Calculated properties

- orthorhombic Pb4PdPtCa2 (Amm2): r2SCAN meta-GGA ρ 9.957 g cm⁻³, nearest-neighbor distance averaged over all atoms 2.923 Å, unit-cell edge length a 7.818 Å, lattice constant b 4.537 Å, cell length c 11.38 Å, average distance from the Ca site to its 13 nearest neighbors 3.487 Å
- orthorhombic VCoO4 (Cmmm): r2SCAN meta-GGA ρ 5.299 g cm⁻³, nearest-neighbor distance averaged over all atoms 1.871 Å, unit-cell edge length a 6.167 Å, lattice constant b 6.247 Å, cell length c 2.829 Å, average distance from the Co site to its 6 nearest neighbors 1.872 Å
- Mn5Al3 (I4/mcm): r2SCAN meta-GGA ρ 4.981 g cm⁻³, nearest-neighbor distance averaged over all atoms 2.532 Å, unit-cell edge length a 6.846 Å, cell length c 10.12 Å, average first-shell bond length around the Al site 2.689 Å
- trigonal Sc2GeTe (P3m1), P3m1 chemical order, 25% hetero-pairs: r2SCAN meta-GGA ρ 5.056 g cm⁻³, nearest-neighbor distance averaged over all atoms 2.808 Å
- trigonal BaB2F8 (P-3m1): r²SCAN+rVV10 ρ 3.527 g cm⁻³, nearest-neighbor distance averaged over all atoms 1.510 Å, unit-cell edge length a 5.994 Å, cell length c 4.703 Å, average distance from the Ba site to its 6 nearest neighbors 2.594 Å
- orthorhombic AlB4As3P2 (Fmm2): r²SCAN+rVV10 ρ 3.005 g cm⁻³, nearest-neighbor distance averaged over all atoms 1.927 Å, unit-cell edge length a 3.390 Å, lattice constant b 7.729 Å, cell length c 30.11 Å, average first-shell bond length around the As site 1.953 Å
- monoclinic FeTiSe2F2 (Pm): rev-vdW-DF2 ρ 4.835 g cm⁻³, nearest-neighbor distance averaged over all atoms 2.196 Å, unit-cell edge length a 5.146 Å, lattice constant b 3.392 Å, cell length c 6.167 Å, β (conventional cell) 107.1 °
- cubic LuPo (Fm-3m): r2SCAN meta-GGA (remark: doubtful) ρ 10.65 g cm⁻³, nearest-neighbor distance averaged over all atoms 3.104 Å, unit-cell edge length a 6.209 Å, average distance from the Lu site to its 6 nearest neighbors 3.104 Å; vs measured: a = 6.159 Å (diffraction)
- trigonal Pb2Au2ScY (P3m1): r2SCAN meta-GGA ρ 10.92 g cm⁻³, nearest-neighbor distance averaged over all atoms 2.874 Å, unit-cell edge length a 4.686 Å, cell length c 7.533 Å, average first-shell bond length around the Pb site 3.069 Å
- L10 PdCo: DFT (PBEsol) ρ 10.84 g cm⁻³, nearest-neighbor distance averaged over all atoms 2.612 Å, unit-cell edge length a 2.625 Å, cell length c 3.676 Å, average distance from the Co site to its 12 nearest neighbors 2.616 Å
- orthorhombic PdYGeSi (Cmcm): r2SCAN meta-GGA ρ 6.589 g cm⁻³, nearest-neighbor distance averaged over all atoms 2.610 Å, unit-cell edge length a 4.096 Å, lattice constant b 17.32 Å, cell length c 4.207 Å, average distance from the Pd site to its 5 nearest neighbors 2.425 Å
- monoclinic Co6Mn3CrNb2 (C2/m): DFT (PBEsol) ρ 8.577 g cm⁻³, nearest-neighbor distance averaged over all atoms 2.486 Å, unit-cell edge length a 8.228 Å, lattice constant b 5.764 Å, cell length c 6.480 Å, β (conventional cell) 107.7 °
- tetragonal Ru3MnW2 (P4/mmm): DFT (PBEsol) (remark: not the ground state) ρ 14.64 g cm⁻³, nearest-neighbor distance averaged over all atoms 2.618 Å, unit-cell edge length a 2.716 Å, cell length c 11.16 Å, average distance from the W site to its 14 nearest neighbors 2.885 Å
- tetragonal Al3Cr4Hf (P4/mmm): DFT (PBEsol) ρ 6.764 g cm⁻³, nearest-neighbor distance averaged over all atoms 2.633 Å, unit-cell edge length a 3.066 Å, cell length c 12.20 Å, average distance from the Hf site to its 14 nearest neighbors 2.885 Å
- Co2O3 (Ia-3): r2SCAN meta-GGA ρ 6.338 g cm⁻³, nearest-neighbor distance averaged over all atoms 1.855 Å, unit-cell edge length a 8.859 Å, average distance from the Co site to its 6 nearest neighbors 1.910 Å; vs measured: Co2O3 (phase not stated): density 5.18 g/cm³ (288 to 298 K)
- rock salt GaTe (Fm-3m): r2SCAN meta-GGA ρ 6.520 g cm⁻³, nearest-neighbor distance averaged over all atoms 2.929 Å, unit-cell edge length a 5.858 Å, average distance from the Te site to its 6 nearest neighbors 2.929 Å; vs measured: GaTe (monoclinic, C2/m): density 5.44 g/cm³
- orthorhombic ordered Cs0.5Na0.5Mg0.5Cd0.5Bi (Pmm2): HSE06 hybrid DFT ρ 5.370 g cm⁻³, nearest-neighbor distance averaged over all atoms 3.200 Å, unit-cell edge length a 4.800 Å, lattice constant b 4.819 Å, cell length c 9.500 Å, average distance from the Cs site to its 9 nearest neighbors 4.067 Å
- orthorhombic CuCo5Ta6 (Immm): DFT (PBEsol) ρ 14.07 g cm⁻³, nearest-neighbor distance averaged over all atoms 2.632 Å, unit-cell edge length a 4.313 Å, lattice constant b 6.095 Å, cell length c 12.96 Å, average first-shell bond length around the Ta site 2.724 Å
- monoclinic Cu2Ni4Fe (C2/m): r2SCAN meta-GGA ρ 9.050 g cm⁻³, nearest-neighbor distance averaged over all atoms 2.463 Å, unit-cell edge length a 10.76 Å, lattice constant b 2.496 Å, cell length c 6.124 Å, β (conventional cell) 111.3 °
- β-Zn2P2O7: r2SCAN meta-GGA ρ 4.286 g cm⁻³, nearest-neighbor distance averaged over all atoms 1.615 Å, unit-cell edge length a 6.547 Å, lattice constant b 8.267 Å, cell length c 4.508 Å, β (conventional cell) 104.6 °; vs measured: Zn2P2O7 (α, C2/c): density 4.1 g/cm³ (directly measured density)
- orthorhombic CS2 (Pbcn): r²SCAN+D3(BJ) ρ 1.599 g cm⁻³, nearest-neighbor distance averaged over all atoms 1.551 Å, unit-cell edge length a 5.873 Å, lattice constant b 7.693 Å, cell length c 6.998 Å, average first-shell bond length around the S site 1.551 Å; vs measured: CS2 (phase not stated): density 1.5539 g/cm³ (157.5 K)
- hexagonal ScZr2N (P63/mmc): r2SCAN meta-GGA ρ 5.426 g cm⁻³, nearest-neighbor distance averaged over all atoms 2.535 Å, unit-cell edge length a 3.282 Å, cell length c 15.84 Å, average distance from the Sc site to its 12 nearest neighbors 3.283 Å
- rhombohedral ZnGeSb2 (R3m): r2SCAN meta-GGA ρ 5.523 g cm⁻³, nearest-neighbor distance averaged over all atoms 2.619 Å, unit-cell edge length a 4.342 Å, cell length c 21.08 Å, average distance from the Sb site to its 4 nearest neighbors 2.660 Å
- tetragonal Pt2La3O7 (I4/mmm): r2SCAN meta-GGA ρ 8.980 g cm⁻³, nearest-neighbor distance averaged over all atoms 2.158 Å, unit-cell edge length a 4.031 Å, cell length c 20.91 Å, average distance from the Pt site to its 6 nearest neighbors 2.104 Å
- orthorhombic Ag2ZnPd4 (Immm): r2SCAN meta-GGA ρ 10.93 g cm⁻³, nearest-neighbor distance averaged over all atoms 2.720 Å, unit-cell edge length a 2.893 Å, lattice constant b 3.629 Å, cell length c 20.45 Å, average distance from the Zn site to its 12 nearest neighbors 2.755 Å
- tetragonal AlZn2NaSe4 (I-42m): DFT (PBEsol) ρ 4.245 g cm⁻³, nearest-neighbor distance averaged over all atoms 2.455 Å, unit-cell edge length a 5.962 Å, cell length c 10.93 Å, average distance from the Zn site to its 4 nearest neighbors 2.476 Å
- hexagonal Bi2PtLa2 (P63/mmc): r2SCAN meta-GGA ρ 9.588 g cm⁻³, nearest-neighbor distance averaged over all atoms 3.097 Å, unit-cell edge length a 4.723 Å, cell length c 15.97 Å, average first-shell bond length around the Bi site 3.139 Å
- orthorhombic FeLaO3 (Imma): DFT (PBEsol) ρ 6.828 g cm⁻³, nearest-neighbor distance averaged over all atoms 2.060 Å, unit-cell edge length a 5.473 Å, lattice constant b 7.771 Å, cell length c 5.552 Å, average distance from the Fe site to its 6 nearest neighbors 1.988 Å; vs measured: FeLaO3 (perovskite, Pnma): density 6.631 g/cm³ (from unit-cell volume)
- Sr2CaCoS6 (P21/c), spins alternating (001) planes: r2SCAN meta-GGA ρ 3.498 g cm⁻³, nearest-neighbor distance averaged over all atoms 2.471 Å
- rhombohedral Ti2HgC (R-3m): r2SCAN meta-GGA ρ 8.665 g cm⁻³, nearest-neighbor distance averaged over all atoms 2.339 Å, unit-cell edge length a 3.115 Å, cell length c 21.09 Å, average distance from the Hg site to its 12 nearest neighbors 3.053 Å
- L10 FeNi (P4/mmm): DFT (PBEsol) ρ 8.835 g cm⁻³, nearest-neighbor distance averaged over all atoms 2.468 Å, unit-cell edge length a 2.468 Å, cell length c 3.535 Å, average distance from the Ni site to its 12 nearest neighbors 2.478 Å; vs measured: a = 2.533, c = 3.582 Å (tetrataenite, X-ray diffraction); FeNi (tetrataenite, P4/mmm): density 8.28 g/cm³
- cubic ThCs2Br6 (Fm-3m): HSE06 hybrid DFT ρ 4.276 g cm⁻³, nearest-neighbor distance averaged over all atoms 3.107 Å, unit-cell edge length a 11.49 Å, average first-shell bond length around the Br site 2.833 Å